First-principles data

[MACE-MPA-0 (machine-learned potential)] Fe9NiPd2 in No. 123: ΔEf = 0.05 eV per atom
[r²SCAN] zinc telluride (ZnTe) in No. 216: mean atomic volume = 28.6 A^3/atom; vs expt.: volume 28.22 Å³/atom (diffraction)
[GGA-PBEsol] Ru3NiSi4 in No. 6, -2.4% (100) biaxial strain: N(E) within ~0.2 eV of EF = 0.378 states/eV per atom, strain energy = 17.49 meV/atom, mean in-plane normal stress in the tension-positive convention = -9.133 GPa
[WC] InAlO3 in No. 12, +4.5% [001] uniaxial strain, lateral dimensions fixed (remark: doubtful): hole eff. mass (directional harmonic avg.) = 3.158 m₀
[B3LYP] wurtzite AlN in P63mc: computed VBM–CBM gap = 6.16 eV; vs expt.: band gap 6.2 eV (wurtzite, 298 K)
[GGA-PBEsol] SnGe in No. 166, +2% (0001) biaxial strain: N(E) within ~0.2 eV of EF = 0.195 states/eV per atom, Fermi-surface average of vF = 5.010 10⁵ m/s, strain energy = 6.195 meV/atom, mean in-plane normal stress in the tension-positive convention = 1.732 GPa
[GGA-PBE] Mg6ZnS7 in R-3m: mean atomic volume = 17.6 A^3/atom
[PET-MAD-S 1.6 (machine-learned potential)] Ge2Sn9C in No. 156: ΔEf = 0.33 eV per atom
[optB88-vdW] SnGeSSe in No. 26, -1% (001) biaxial strain: electron effective mass = 0.29 m₀
[GFN1-xTB (tight binding)] GeSi3 in P3m1, +2% biaxial strain in the (10-10) plane: strain energy = 8.742 meV/atom, mean in-plane normal stress in the tension-positive convention = 3.005 GPa
[r²SCAN] Co in Fm-3m: N(E) within ~0.2 eV of EF = 0.647 states/eV per atom, Fermi-surface average of vF = 5.391 10⁵ m/s, spin polarization near the Fermi level = -60.81 %, highest spin magnetic moment among all atomic sites = 1.880 Bohr magnetons; vs expt.: Co (cubic close-packed (fcc), nanocrystalline, Fm-3m): ordered moment 1.8 μB (film, 21.6 nm, for Co, 300 K, SQUID magnetometry)
[rev-vdW-DF2] Ge2Ga2Se5 in No. 164, under 6 GPa: mean atomic volume = 20.1 A^3/atom